When a (010)-oriented surface of InGaN2 in #26 (t_film = 11.8 Å) is calculated with HSE06@PBE, the theoretical band-gap energy is 1.3 eV. When In0.5Ga0.5N (alloy, wurtzite, P63mc) is measured, the band gap is 1.75 eV (film, 295 K, optical absorption). We ran r2SCAN meta-GGA on the (010) surface of K2PbSiTe4 in C2/m (10.5 Å film) and found that its theoretical band-gap energy is 0.0 eV. We ran DFT (PBE) on a 2D slab of In4TeS3 and found that its theoretical band-gap energy is 1.8 eV. When VHf2NbO8 in #82 is calculated with PBE0+D3(BJ)-ATM, the theoretical band-gap energy is 3.4 eV. When a (10-10)-oriented surface of Rb2SnF6 (rubidium hexafluorostannate) in #164 (t_film = 16.1 Å) is calculated with DFT (PBE), the theoretical band-gap energy is 5.3 eV. When a (100)-oriented surface of Co6Pd in #12 (t_film = 7.8 Å) is calculated with DFT (PBEsol), the theoretical band-gap energy is 0.0 eV. When a sheet of Sb4AsTe4Br in Cm (1 layer) is calculated with HSE06 hybrid DFT, the theoretical band-gap energy is 1.1 eV. When a (001)-oriented surface of Na2CuInP2 in #115 (t_film = 21.3 Å) is calculated with DFT (PBE) (remark: doubtful: the gap is so narrow that the bands may be crossed or inverted), the theoretical band-gap energy is 0.1 eV. We ran PBE+D3(BJ) on AlIn2GaN2As2 in #3 and found that its theoretical band-gap energy is 0.0 eV. We ran HSE06@PBE on 2H-aluminum nitride and found that its theoretical band-gap energy is 5.5 eV. As measured, it has a band gap of 6.3 eV (2H wurtzite, direct). When the (010) surface of ZrTiN2O in Cc (5.4 Å film) is calculated with DFT (PBE), the theoretical band-gap energy is 1.9 eV. We ran HSE06@PBE on Sr3CdF8 in Pm-3m and found that its theoretical band-gap energy is 7.1 eV.